First-principles data

Compound & Symmetry & Method & Mean atomic volume [Å³/atom] & measured \\
\hline
orthorhombic Ag$_2$GeTe$_3$ & Cmc2$_1$ & r2SCAN+rVV10 & 30.8 & - \\
Rh2ZnB2 & I4/mmm & r2SCAN & 10.9 & - \\
NaDyIn2Cl6 & R3 & r2SCAN+rVV10 & 28.4 & - \\
BaZrZnAs3 & P21/m & r2SCAN+rVV10 & 25.1 & - \\
C40 VSi$_2$ & P6$_2$22 & r2SCAN & 12.5 & volume = 12.82 Å³/atom (diffraction) \\
ScMo & Imma & r2SCAN & 19.2 & - \\
trigonal La$_3$Mg$_2$Al & P$\bar{3}$m1 & r2SCAN & 29.9 & - \\
triclinic K$_3$Sc(IO$_3$)$_6$ & P$\bar{1}$ & r2SCAN & 16.7 & - \\
monoclinic Tl$_2$Pb$_2$Se$_3$ & C2/m & r2SCAN+rVV10 & 30.4 & - \\
tetragonal IrCu & P4/nmm & r2SCAN & 13.0 & - \\
trigonal In$_3$Cr$_2$Br$_9$ & P3m1 & r2SCAN+U+rVV10 & 29.2 & - \\
trigonal SrMgAu$_2$Ge$_2$ & P$\bar{3}$m1 & r2SCAN & 21.2 & - \\